Calculated properties

Experimentally, CuSeO3 (Pnma) has a saturation moment per atom of 0.14 μB (powder, magnetometry). Within HSE06+D3(BJ), CuSeO3 (P-1) (remark: not the ground state) is found to have a net magnetic moment μ of 0.20 Bohr magnetons per atom.
orthorhombic MoScN3 (Pmc21) was studied in DFT (PBEsol), where its transverse elastic wave velocity in the polycrystal equals 3.547 km/s and its Debye temperature (elastic) equals 522.6 K.
Within MACE-MPA-0 (machine-learned potential), tetragonal MoWNbTa (I4/mmm) (-1% biaxial strain in the (001) plane) is found to have a lowest ω_opt(Γ) (< 0 if imaginary) of 124.1 cm^-1.
tetragonal InZnY10 (I4/mmm) was studied in HSE06 hybrid DFT, where its atomic volume equals 31.1 Å³ per atom.
Within PET-MAD-S 1.6+D3(BJ) (machine-learned potential), orthorhombic Sn3Rh3Zr3Li2Na (Imm2) (at 6 GPa) is found to have an atomic volume of 16.2 Å³ per atom.
FrPtH (Cmcm) was studied in r2SCAN meta-GGA (remark: doubtful), where its harmonic average of the effective mass of holes over crystal directions equals 0.718 m_0.
Within HSE12s+SOC, trigonal Co2SiGe2 (P-3m1) (on the lattice of Co2GaGe2) is found to have a DOS within ~0.2 eV of EF of 0.280 states/eV per atom.
tetragonal Pt3Mg2Ca (P4/mmm) was studied in r2SCAN meta-GGA, where its lowest ω_opt(Γ) (< 0 if imaginary) equals 62.75 cm^-1.
Within N12, monoclinic Al2GaN2P (P21) (remark: doubtful) is found to have a me* of 0.43 m_0.
Within TM, tetragonal Nb2CuSb3 (P-4m2) (+1.5% uniaxial strain along [001], other dimensions held) is found to have a calculated band-gap energy of 0.00 eV.
Within HSE06 hybrid DFT, tetragonal Al2GaP3 (I-4m2) (+2% biaxial strain in the (001) plane, other dimensions held) is found to have a calculated band-gap energy of 2.25 eV.
trigonal TiSi2C3 (P3m1) was studied in HSE06 hybrid DFT, where its calculated band-gap energy equals 1.56 eV.
SrMgCo2Si2 (P-3m1) was studied in PET-OMat-S (machine-learned potential), where its single-crystal elastic constant C44 equals 43.64 GPa, its Hill-averaged Poisson ratio equals 0.224, its longitudinal sound speed in the polycrystalline material equals 5.711 km/s, its transverse elastic wave velocity in the polycrystal equals 3.406 km/s and its Debye temperature (elastic) equals 433.0 K.
Within DFT (PBEsol), LiBa2AgBr6 (R3) (remark: doubtful) is found to have a harmonic average of the effective mass of holes over crystal directions of 1.340 m_0.
cubic Mg4SrLa (F-43m) was studied in SCAN, where its atomic volume equals 29.6 Å³ per atom.
Experiment gives VP (P63/mmc) a volume of 13.62 Å³/atom (diffraction). Within BEEF-vdW, tetragonal vanadium monophosphide (I41md) is found to have an atomic volume of 13.3 Å³ per atom.